First-principles data

With PBE+D3(BJ), we obtain for In2GeSiO7 (Cm) (-0.75% uniaxial strain along [100]) (remark: doubtful) a harmonic average of the effective mass of holes over crystal directions of 2.192 m_e.
With PBE+D3, we obtain for Cs$_{2}$BiSbO$_{4}$ (P1, No. 1) a harmonic average of the effective mass of holes over crystal directions of 3.465 m_e and a configurational energy relative to the ordered C2 structure containing 100% unlike pairs of 0.990 meV per atom.
Calculations on open-framework silicon (Si24) (-1.5% biaxial strain in the (100) plane) with PBEsol yield a harmonic average of the effective mass of holes over crystal directions of 0.295 m_e, a strain energy per atom of 5.972 meV per atom and a mean in-plane normal stress in the tension-positive convention of -2.982 GPa. In the lab, unstrained Si (Fd-3m) shows a hole mass of 0.49 m_e (300 K).
Calculations on HfZrO4 (Pc) (at 7.5 GPa) with PBEsol yield a harmonic average of the effective mass of holes over crystal directions of 1.636 m_e.
With MS2, we obtain for ScPb$_{2}$NbO$_{6}$ (Amm2, No. 38) (-1% biaxial strain in the (001) plane) a harmonic average of the effective mass of holes over crystal directions of 0.561 m_e, a strain energy per atom of 2.484 meV per atom and a mean in-plane normal stress in the tension-positive convention of -2.633 GPa.
Calculations on Al5Sb3As2 (I-4m2) with LAK yield a harmonic average of the effective mass of holes over crystal directions of 0.226 m_e.
Calculations on goethite (HFeO$_{2}$) (Pnma, No. 62) (+1% uniaxial strain along [100]) with PBE yield a harmonic average of the effective mass of holes over crystal directions of 1.465 m_e, a largest on-site spin moment of 3.404 μ_B, a strain energy per atom of 0.394 meV per atom and a uniaxial stress (tension positive) of 1.468 GPa. Experiment gives unstrained HFeO2 (Pnma) an ordered moment of 3.64 μB (for Fe, 64.8 K, neutron powder diffraction).
With PBE+D3(BJ), we obtain for elpasolite dipotassium sodium hexafluoroaluminate (remark: doubtful) a harmonic average of the effective mass of holes over crystal directions of 3.678 m_e.
With PBE+D3(BJ), we obtain for ordered CdS$_{0.5}$Se$_{0.5}$ (P3m1, No. 156) (+0.75% biaxial strain in the (11-20) plane) a harmonic average of the effective mass of holes over crystal directions of 0.322 m_e.
With PBEsol, we obtain for Pb3ZrSn2O9 (Pmm2) (+1% biaxial strain in the (001) plane, other dimensions held) (remark: doubtful) a harmonic average of the effective mass of holes over crystal directions of 1.726 m_e.
With r2SCAN+D3(BJ), we obtain for MgCd$_{2}$SnO$_{4}$ (Amm2, No. 38) (-1% uniaxial strain along [010]) a harmonic average of the effective mass of holes over crystal directions of 0.666 m_e, a strain energy per atom of 0.380 meV per atom and a uniaxial stress (tension positive) of -0.696 GPa.
Calculations on ZrO2 (P42/nmc) (+1.5% shear strain between [001] and [100]) with r2SCAN (remark: doubtful) yield a harmonic average of the effective mass of holes over crystal directions of 1.516 m_e.
With LDA, we obtain for AlS (P63mc) (on the lattice of GaS) a harmonic average of the effective mass of holes over crystal directions of 0.524 m_e.
Calculations on a 2D sheet of Mo$_{3}$S$_{4}$Se$_{2}$ with PBE yield a harmonic average of the effective mass of holes over crystal directions of 0.628 m_e.
With mBJ, we obtain for KLaTi$_{2}$O$_{6}$ (Pmm2, No. 25) (remark: doubtful) a harmonic average of the effective mass of holes over crystal directions of 1.504 m_e.
Calculations on Na$_{3}$SbSeS$_{3}$ (R3m, No. 160) (-2.25% biaxial strain in the (0001) plane, other dimensions held) with r2SCAN yield a harmonic average of the effective mass of holes over crystal directions of 0.892 m_e, a strain energy per atom of 4.398 meV per atom and a mean in-plane normal stress in the tension-positive convention of -1.383 GPa.
With LDA, we obtain for SrLaInO$_{4}$ (I4mm, No. 107) a harmonic average of the effective mass of holes over crystal directions of 0.710 m_e.
With PBE, we obtain for ScBi$_{2}$FeO$_{6}$ (R3, No. 146) a harmonic average of the effective mass of holes over crystal directions of 3.357 m_e and a largest on-site spin moment of 3.928 μ_B.
With AM05, we obtain for 15R-silicon carbide a harmonic average of the effective mass of holes over crystal directions of 0.620 m_e. Experimentally, SiC (6H, P63mc) has a hole mass of 1 m_e (single overall value).
With TPSS, we obtain for ordered ScTa$_{0.5}$Nb$_{0.5}$O$_{4}$ (P2, No. 3) (+2.4% uniaxial strain along [100], other dimensions held) a harmonic average of the effective mass of holes over crystal directions of 2.304 m_e.
Calculations on TiSn$_{2}$S$_{6}$ (P$\bar{3}$m1, No. 164) (-0.8% biaxial strain in the (0001) plane) with PBE+D3(BJ) yield a harmonic average of the effective mass of holes over crystal directions of 0.968 m_e, a strain energy per atom of 1.494 meV per atom and a mean in-plane normal stress in the tension-positive convention of -1.312 GPa.
With PBEsol+D3(BJ), we obtain for ordered Al$_{0.75}$In$_{0.25}$N (Pm$\bar{3}$m, No. 221) (at 3 GPa) (remark: doubtful) a harmonic average of the effective mass of holes over crystal directions of 0.391 m_e.
Calculations on HfGeO$_{4}$ (hafnium germanate) (Cmmm, No. 65) with LDA yield a harmonic average of the effective mass of holes over crystal directions of 1.617 m_e, a modulus of rigidity (Hill average) of 121.0 GPa, a polycrystalline Young's modulus (Hill) of 311.8 GPa, a Poisson's ratio (Voigt–Reuss–Hill average) of 0.288 and a longitudinal sound velocity v$_{l}$ (polycrystalline) of 7.061 km s⁻¹.
Calculations on ordered AlP$_{0.5}$As$_{0.5}$ (P3m1, No. 156) (+1.2% shear strain between [0001] and [1-100]) with r2SCAN yield a harmonic average of the effective mass of holes over crystal directions of 0.384 m_e, a strain energy per atom of 0.373 meV per atom and a shear stress component of 0.460 GPa.
Calculations on a sheet of SnZnTe2 (+1.5% biaxial strain in its plane) with PBEsol yield a harmonic average of the effective mass of holes over crystal directions of 0.788 m_e, a strain energy per atom of 3.023 meV per atom and an average in-plane stress (tensile positive) of 0.906 N/m.
With rev-vdW-DF2, we obtain for Sn3SSe5 (P3m1) a harmonic average of the effective mass of holes over crystal directions of 0.642 m_e.
With PBE, we obtain for SrPbSe$_{2}$ (R$\bar{3}$m, No. 166) a harmonic average of the effective mass of holes over crystal directions of 0.359 m_e.
Calculations on MoO$_{3}$ (molybdenum(VI) oxide) (Pna2$_{1}$, No. 33) (+0.75% shear strain between [001] and [010]) with LDA (remark: doubtful) yield a harmonic average of the effective mass of holes over crystal directions of 3.415 m_e.
With PBEsol, we obtain for InAlO$_{3}$ (R3, No. 146) (+2.25% biaxial strain in the (0001) plane) (remark: doubtful) a harmonic average of the effective mass of holes over crystal directions of 2.886 m_e.
With PBEsol, we obtain for Ga$_{2}$Al$_{4}$PAs$_{5}$ (Cm, No. 8) a harmonic average of the effective mass of holes over crystal directions of 0.243 m_e.
Calculations on Pb$_{3}$Ti$_{2}$O$_{7}$ (I4/mmm, No. 139) with PBE yield a harmonic average of the effective mass of holes over crystal directions of 0.466 m_e.
Calculations on Sr2In2O5 (Ima2) (on the lattice of Ba2In2O5) with PBEsol (remark: doubtful) yield a harmonic average of the effective mass of holes over crystal directions of 0.740 m_e.